Computed values

According to r2SCAN, ZnZr₆N₃ in P2₁/m has a mass per unit volume of 6.80 g/cm3, an E_hull (compound itself excluded from the hull) of 75 meV atom⁻¹, an energy of cohesion of 6.23 eV/atom and a DOS at the Fermi level of 0.44 per eV per atom.

According to r2SCAN, CaMgTi₂O₆ in R3 has a formation energy of -3.3 eV/atom.

At the r2SCAN level, CuZn₃O(PO₄)₂ in C2/m shows an average volume per atom of 11 Å³/atom.

At the r²SCAN+U+rVV10 level, CoMo3Sb4O4F36 in P1 shows a formation energy of -2.3 eV/atom.

At the r2SCAN level, lithium rhodate(IV) (Li₂RhO₃) in C2/m shows a formation energy of -1.6 eV/atom.

According to r²SCAN+D4, HoSbTe3 in R-3m (remark: 4f moments left out) has a magnetization M of 0.0 μ_B/atom.

According to r²SCAN+rVV10, CsAlS₃ in P2₁/c has an elastic shear modulus of 9 GPa and a tensile modulus of 23 GPa.

According to an optimally tuned hybrid, NaTbSe₂ in R3̄m (remark: 4f levels left out) has a computed band-gap energy of 3.3 eV.

At the r2SCAN level, a Li₄CaP₂(0001) slab in R3̄m shows an ionization potential of 3.2 eV.

At the HSE06 level, SrPdF₄ in I4/mcm shows a formation energy of -2.8 eV/atom.

According to r2SCAN, a neutral rhodium vacancy in Ti₆MoRh₅ in Cmmm (Rh-rich growth conditions) has an E_f of 1.8 eV.

According to r²SCAN+rVV10, SrNi2Ge in P63/mmc has an average volume per atom of 19 Å³/atom.

According to HSEsol, MoBe₈Sn₄Si₃P₁₆ in I4̄ has a formation energy of -0.3 eV/atom.

According to r2SCAN, magnesium oxide (MgO) has a mass per unit volume of 3.63 g/cm3, an E_hull (compound itself excluded from the hull) of -1584 meV atom⁻¹ and an energy of cohesion of 5.26 eV/atom. When MgO (Fm-3m) is measured, the density is 3.58 g/cm³ (magnesia) and the cohesive energy is 1000 kJ/mol (enthalpy of atomization).

At the PBEsol level, Y₂Si₃ in P1̄ shows a compression modulus of 88 GPa.

At the r2SCAN level, Ta₄W₁₄Si₃₆C in Pm (spin-restricted) shows a formation energy of -0.2 eV/atom.

At the r2SCAN level, the (12-3) surface of Li4Zr3O8 in P2/c shows a surface formation energy of 1.0 J/m2.

According to r²SCAN+rVV10, Cs₂Zn₃SnP₄ in Ibam has a mass per unit volume of 4.69 g/cm3, an E_hull (compound itself excluded from the hull) of 10 meV atom⁻¹ and an energy of cohesion of 2.86 eV/atom.

According to PBEsol, Hf₄CO in P2₁/c has a compression modulus of 183 GPa.

According to HSE06, PbSnO₄ in Cmmm has a magnetization M of 0.0 μ_B/atom.

According to HISS, 24R-silicon carbide has a computed bandgap energy E_g from HISS of 3.13 eV and a computed E_g^dir − E_g (HISS) of 1.28 eV. Experimentally, it has a band gap of 2.73 eV (24R, indirect, exciton energy gap (exciton binding energy not added), low temperature, optical absorption and luminescence).

At the r²SCAN+rVV10 level, CdIn₄Sb₄Se in Cm (remark: without spin-orbit coupling) shows a computed band-gap energy of 0.2 eV.

According to r2SCAN, CaIn2S4 in Imma has an average volume per atom of 24 Å³/atom. Experimentally, CaIn2S4 (Fd-3m) has a volume of 22.33 Å³/atom (diffraction).

According to r2SCAN, Zr₈CO₃ in C2/m has an elastic shear modulus of 89 GPa and a tensile modulus of 225 GPa.